1. MnFe₂PtNi₈ (Pmmm, orthorhombic): LDA formation enthalpy -0.1 eV/atom
2. CdMnTi₂O₆ (R3, rhombohedral), (0001) plane strained biaxially by +0.75%: PBE V/N 12 Å3/atom
3. ordered Cd₀.₅Zn₀.₅F₂ (Cmmm, orthorhombic): HSE06@PBE calculated minimum direct band gap 5.346 eV
4. palladium diphosphide (C2/c, monoclinic): PBEsol minimum distance from Pd to its nearest neighbors 2.328 Å, largest Pd–ligand distance in the first coordination shell 2.329 Å
5. Li₃Al (I4/mmm, tetragonal): revTPSS (remark: doubtful: it includes the strain energy of another functional's geometry) formation enthalpy -0.1 eV/atom
6. TaW₆Mo (P2/m, monoclinic): WC calculated band gap 0.0 eV
7. CdHgSe2 (P-4m2): PET-OMat-S (machine-learned potential) lowest optical phonon frequency at Γ (imaginary shown as negative) 27.97 cm-1
8. WMo2 (P-3m1), +1.2% biaxial strain in the (0001) plane: EAM (force field) (remark: without LO-TO splitting) highest phonon wavenumber at q = 0 (without LO–TO splitting) 246 cm-1
9. tetradymite-type Sb₂SeTe₂, +0.75% strain applied along the [112̄0] axis: SevenNet-0+D3(BJ) (machine-learned potential) (remark: without LO-TO splitting) highest phonon wavenumber at q = 0 (without LO–TO splitting) 176 cm-1 [experiment: unstrained Sb2SeTe2 (rhombohedral tetradymite-type, R-3m): highest zone-centre phonon = 168 cm⁻¹ (300 K, polarised micro-Raman)]
10. hexagonal diamond silicon (P6₃/mmc, hexagonal), (0001) plane strained biaxially by +3.6%: SCC-DFTB (tight binding) lowest optical phonon frequency at Γ (imaginary shown as negative) 127.2 cm-1
11. ThGa2 (P6/mmm), +1.5% biaxial strain in the (0001) plane, other dimensions held: PBEsol DOS within ~0.2 eV of EF 0.240 states/eV per atom, mean magnitude of the group velocity on the Fermi surface 4.259 10⁵ m/s, E_strain 7.499 meV atom⁻¹, average in-plane normal stress (+ tensile, − compressive) 3.579 GPa
12. IrCoAl₂ (P4/mmm, tetragonal), +2.4% strain applied along the [001] axis: PBEsol mean strain normal to the load axis -0.699 %